compound & symmetry & theory & compression modulus [GPa] & experimental value \\
\hline
cubic KTaO3 (potassium tantalum oxide) & Pm-3m & rVV10 & 190 & bulk modulus = 235 GPa (cubic perovskite, adiabatic) \\
scheelite-type CaMoO4 & I41/a & B3LYP & 75 & bulk modulus = 81 GPa (powellite, single crystal, 298 K, adiabatic) \\
Cr2GeC MAX phase & - & revTPSS & 200 & bulk modulus = 169 GPa (anvil cell compression) \\
Tl & P63/mmc & r²SCAN+D4 & 34 & bulk modulus = 35.92 GPa (hcp) \\
RuB2-type OsB2 & - & PET-OMAD, Reuss's bound at 300 K, on a structure that the potential relaxed and DFT didn't & 290 & bulk modulus = 343 GPa (equation of state) \\
post-perovskite CaIrO3 & - & vdW-DF2 & 146 & bulk modulus = 180.2 GPa (powder, in situ x-ray diffraction under pressure) \\
NaBH4 & P42/nmc & optB86b-vdW & 22 & bulk modulus = 22.2 GPa (tetragonal) \\
orthorhombic perovskite NaMnF3 & - & r²SCAN0 & 71 & - \\
titanite-type CaSi2O5 & C2/c & PBEsol & 170 & bulk modulus = 178.2 GPa (single crystal, single-crystal X-ray diffraction to 5.9 GPa) \\
NbIr & P4/mmm & B3LYP & 260 & bulk modulus = 301 GPa (CuAu type) \\
brucite (Mg(OH)2) & - & PBE+D3 & 56 & bulk modulus = 39.6 GPa (brucite (CdI2-type, trigonal), 300 K, synchrotron powder X-ray diffraction under pressure) \\
filled skutterudite CeFe4P12 & - & revTPSS & 171 & bulk modulus = 162 GPa (filled skutterudite, high-pressure X-ray diffraction) \\
hexagonal HfB2 & - & PET-OMAD, Reuss's bound at 300 K, on a structure that the potential relaxed and DFT didn't & 228 & bulk modulus = 210 GPa (298 K, derived from measured Young's and shear moduli; common value for TiB2, ZrB2 and HfB2) \\
A15 Mo3Si & Pm-3n & PBE0 & 279 & - \\
ZnAl2O4 spinel & Fd-3m & rVV10 & 190 & bulk modulus = 201.7 GPa \\
forsterite (Mg2SiO4) & - & r²SCAN+D3 & 136 & bulk modulus = 127 GPa (olivine, 300 K) \\
rutile ZnF2 & P42/mnm & vdW-DF3-opt2 & 108 & bulk modulus = 105.2 GPa (adiabatic) \\
tetragonal LuNi2B2C & I4/mmm & MS2 & 205 & - \\
cubic Laves phase ZrFe2 & - & vdW-DF3-opt2 & 166 & bulk modulus = 129 GPa (polycrystal, sound velocities) \\
InN (indium nitride) & - & SCAN & 140 & bulk modulus = 125.5 GPa (wurtzite, fitted with unusually high pressure derivative 12.7, angle-dispersive X-ray diffraction) \\
orthorhombic Ba4Ru3O10 (barium ruthenium oxide) & Cmce & r²SCAN, Reuss's bound at 300 K & 101 & bulk modulus = 113.3 GPa (X-ray diffraction to 5.4 GPa) \\
C15 ZrMo2 & Fd-3m & PET-OMAD, Reuss's bound at 300 K, on a structure that the potential relaxed and DFT didn't & 177 & bulk modulus = 200.4 GPa \\
cubic NiCr2O4 & - & HSEsol, Reuss's bound, as under hydrostatic pressure & 196 & NiCr2O4 (I41/amd): bulk modulus = 183 GPa (powder, 300 K, synchrotron XRD in helium-loaded diamond-anvil cell) \\
tetragonal YNi2B2C & I4/mmm & r²SCAN0 & 201 & bulk modulus = 201.6 GPa (single crystal, 77 K, from ultrasonic single-crystal elastic constants) \\